Sn2ZnHf6 [P-62m]; r2SCAN; atomic volume: 21.2 Å3/atom
CuSc2Se [Cmcm], (010) face, 10.5 Å film; r2SCAN; WF: 3.58 eV
FeLiO3 [R-3]; HSE12s; theoretical largest Eg near the Fermi energy: 2.330 eV; theoretical ε(lowest unoccupied) − ε(highest occupied): 2.330 eV; largest on-site spin moment: 3.171 Bohr magnetons
SrBaLi4O4 [C2/m]; WC (remark: doubtful); mh* (harmonic average over directions): 1.434 m_e
NaPbIrH6 [F-43m], (110) surface, 5.2 Å film; HISS; theoretical smallest direct gap: 3.184 eV
AuCaAs [P63mc], (11-20) face, 11.0 Å film; TM; conduction band minimum below the vacuum level: 3.37 eV
Ag2SrSiTe4 [I222], Ga atom occupying a Si lattice site (Ga_Si), 1 in 4; PET-OMAD-S+D3(BJ) (machine-learned potential); substitution energy E_sub: -0.53 eV
Sc2HfB6 [P6/mmm], (10-10) surface, 4.7 Å film; r²SCAN+SOC; WF: 4.08 eV
AlZn2Mg2 [P4/mbm], (100) face, 13.2 Å film; r2SCAN; density of electronic states g(E) within roughly 0.2 eV on either side of the Fermi level: 0.401 states/eV per atom
CdAl4As4Se [R3m]; PBEsol; lowest zone-centre optic mode frequency (negative when imaginary): 35.04 1/cm
Mg2CdSc6In3 [C2/m]; r2SCAN; atomic volume: 22.3 Å3/atom
SnHfSe4 [P-3m1], In atom occupying a Hf lattice site (In_Hf), 1 in 4; rev-vdW-DF2 (remark: doubtful); substitution energy E_sub: 3.56 eV
BIBO (bismuth triborate); PBEsol; theoretical bandgap: 3.87 eV; vs lab value: band gap = 4.55 eV (single crystal)
GaIrRuCr [F-43m], (110) face, 4.2 Å film; LDA (remark: not the ground state); largest on-site spin moment: 0.001 Bohr magnetons
Cu2InAlS3Se [P1], Hg substituting for Cu (site 1 of 2), 1 in 8; r²SCAN+rVV10; substitution energy E_sub: 1.79 eV
PdCo4Fe5 [P4/m], (110) face, 9.0 Å film; r2SCAN; WF: 4.04 eV